Calculated properties

half-Heusler MnNiSb | PBE | computed electronic band gap 0.00 eV [experiment: band gap 0 eV (C1_b half-Heusler, metallic, no gap)]
CsSCN (No. 62) | vdW-DF-cx | shear modulus (isotropic average) 4.96 GPa | polycrystalline Young's modulus E 13.2 GPa | isotropic transverse contraction ratio 0.328 | elastic constant C11 17.7 GPa | elastic constant C12 5.6 GPa | elastic constant C13 14.3 GPa
NbSe3 (No. 11) | HSE06+D3 | unit cell dimension a 9.764 angstrom | b 3.430 angstrom | lattice parameter c 15.131 angstrom | angle between the a and c axes 107.82 deg
rock-salt PbTe | HSE06 | computed electronic band gap 1.17 eV [experiment: band gap 0.3 eV (298 K)]
HoAu2 (No. 139) | SCAN | enthalpy of formation -1.07 eV per atom
B2 YCu | r2SCAN | enthalpy of formation -0.23 eV per atom [experiment: formation enthalpy -39 kJ/mol]
Ni2Mo3O8 (No. 186) | LDA | computed electronic band gap 0.00 eV [experiment: band gap 1.7 eV (polar hexagonal A2Mo3O8 (kamiokite type), single crystal, optical transmittance)]
CsSmCdSe3 (No. 63) | revPBE+D3 | enthalpy of formation -1.34 eV per atom